First-principles data

Formula	Symmetry	expt.	Functional	Remark	Volume [Å³/atom]
UAl3	Pm-3m	volume = 19.23 Å³/atom (diffraction)	GGA-PBEsol	not the ground state	19
PtPdGe	P4/nmm	-	PET-OMat-S (machine-learned potential)	-	16
CdSn5S6	C2/m	-	SevenNet-l3i5 (machine-learned potential)	-	24
Pt2PdTe3Se3	P31m	-	HSE06+D3(BJ)	-	21
YWB4	Pbam	-	r2SCAN+D3(BJ)	-	10
Cd2MnNbO6	C2	-	r²SCAN	not the ground state	12
Ag2UF8	I4/mmm	-	HISS	-	17
Pd2Au2Zn	Fmmm	-	PET-OMAD-S (machine-learned potential)	-	15
Ru3PtCu2Al2	Fmmm	-	BEEF-vdW	-	14
ScSb3Se4S2	Pm	-	HSE06+D3	-	26
PbSnTe2	P4/mmm	-	r²SCAN	-	34
Ti2Bi	I4/mmm	-	PET-MAD-S 1.6 (machine-learned potential)	-	21